Simulation summary

1. Hf₃Ge (hafnium germanide) (Pm3̄n): DFT-PBE volume 20.2 Å3/atom
2. HfZrNb₂N₄ (hafnium zirconium niobium nitride) (P6̄m2): DFT-PBE volume 11.4 Å3/atom
3. PdTe2 (P-3m1), +0.8% biaxial strain in the (0001) plane: SevenNet-0 (machine-learned potential) volume 25.7 Å3/atom; vs observed: unstrained PdTe2 (P-3m1): volume 23.90 Å³/atom (113 K, diffraction)
4. CuAl₃ intermetallic (P4/mmm): EAM (force field) volume 15.5 Å3/atom
5. YIr₂Si₂ (yttrium iridium silicide) (I4/mmm): DFT-PBE volume 16.5 Å3/atom; vs observed: YIr2Si2 (P4/nmm): volume 16.12 Å³/atom (293 K, diffraction)
6. K4ZnP2 (R-3m): DFT-PBEsol volume 33.3 Å3/atom; vs observed: volume 34.53 Å³/atom (diffraction)
7. TaP (I41md), at 8 GPa: DFT-PBE volume 15.3 Å3/atom
8. NbWCo₆ intermetallic (P6̄m2): DFT-r2SCAN volume 11.4 Å3/atom